Within SevenNet-l3i5 (machine-learned potential), Ti2CN (R-3m) is found to have a cell volume per atom of 9.9 Å^3/atom.
B33 CuZr (-3% (100) biaxial strain) was studied in optB86b-vdW, where its near-Fermi-level density of states (DOS, window half-width ≈ 0.2 eV) equals 1.077 states/eV per atom and its average Fermi velocity equals 2.427 10⁵ m/s.
Within LDA, Pb5HgS3Te3 (P3m1) is found to have a cell volume per atom of 35.8 Å^3/atom.
Measurements on unstrained MgZn3Te4 (alloy, F-43m) find a band gap of 2.4 eV (UV-vis-NIR transmittance). Within mBJ, MgZn₃Te₄ (Amm2) (+1.5% (001) biaxial strain) is found to have a calculated E_g of 2.28 eV.
GeSiO₄ (C2) (3 GPa) was studied in PBEsol, where its distance from Si to its farthest first-shell neighbor equals 1.633 Å and its change in cell volume equals -10.78 %.
Within PBE, BaCaHf₂O₆ (I4̄2m) (remark: doubtful: it includes the strain energy of another functional's geometry) is found to have a heat of formation of -3.26 eV per atom.
Within PET-OMat-S (machine-learned potential), CoF2 (P42/mnm) (-3.6% biaxial strain in the (001) plane, other dimensions held) is found to have an E_strained − E_unstrained of 22.07 meV atom⁻¹ and a direction-averaged in-plane stress σ_ip (positive for tension) of -8.836 GPa.
Within LDA, TiReFeIr (P4mm) (keeping the TiReFeCo lattice) is found to have a near-Fermi-level density of states (DOS, window half-width ≈ 0.2 eV) of 1.024 states/eV per atom, an average Fermi velocity of 2.445 10⁵ m/s, a spin polarization around the Fermi energy of -10.23 % and a maximum local spin moment of 1.187 μB.
Within PET-OMat-S (machine-learned potential), In₅Al₂P₄As₃ (R3m) is found to have a bulk modulus B of 58 GPa.
An atomically thin sheet of GeSe (in-plane strain: +3%, biaxial) was studied in HSE06@PBE, where its calculated E_g (direct) equals 1.518 eV.
In experiments on unstrained ZnO (zinc blende, F-43m), the band gap is 3.27 eV. Within GW (G0W0 from PBE), ZnO (F4̄3m) (+0.8% uniaxial strain parallel to [111]) is found to have a calculated E_g (direct) of 1.650 eV.
LuFe₆Ge₃Si₃ (P6̄m2) was studied in PBE, where its net spin moment equals 0.52 Bohr magnetons per atom.
Experimentally, KNi2Se2 (I4/mmm) has a volume of 20.49 Å³/atom (diffraction). Within PET-MAD-S 1.6 (machine-learned potential), KNi₂Se₂ (I4/mmm) is found to have a cell volume per atom of 20.0 Å^3/atom.
Within r²SCAN, BiCrSnO₅ (C2/m) is found to have a net spin moment of 0.00 Bohr magnetons per atom.
Au2BrI (Amm2) was studied in PBE+D3(BJ) (remark: without LO-TO splitting), where its maximum zone-center phonon frequency (no LO-TO splitting) equals 193 cm^-1.
Ge₂STe (P4/mmm) was studied in rVV10, where its cell volume per atom equals 25.1 Å^3/atom.
Within PBE, LuNi₂B₂C (I4/mmm) (+0.5% (110) biaxial strain) is found to have a cell volume per atom of 10.7 Å^3/atom.
Pb₂HfTiO₆ (P4mm) was studied in PBEsol+U (remark: without LO-TO splitting), where its maximum zone-center phonon frequency (no LO-TO splitting) equals 771 cm^-1.
Within HSE06@PBE, Li₂BiNbO₆ (R3̄) is found to have a calculated E_g (direct) of 2.959 eV.
hexagonal CdTe was studied in LDA, where its lowest zone-center optical phonon frequency (negative if imaginary) equals 27.66 cm^-1.
Within PBE, Li₂PtOsO₆ (R3̄) (-1% (0001) biaxial strain) is found to have an out-of-plane strain ε_⊥ for the (0001) orientation of 0.984 %.
Within CHGNet 0.3.0 (machine-learned potential), A-type Y₂O₃ (-2% (101̄0) biaxial strain) is found to have an E_strained − E_unstrained of 2.645 meV atom⁻¹ and a direction-averaged in-plane stress σ_ip (positive for tension) of -1.654 GPa.
AlBiO₄ (P4̄2₁m) (keeping the AlNbO₄ lattice) was studied in HSE06, where its calculated E_g equals 2.49 eV.
Ba₂TiSnO₆ (P4mm) (+0.5% (001) biaxial strain) was studied in HSEsol, where its calculated E_g equals 3.60 eV.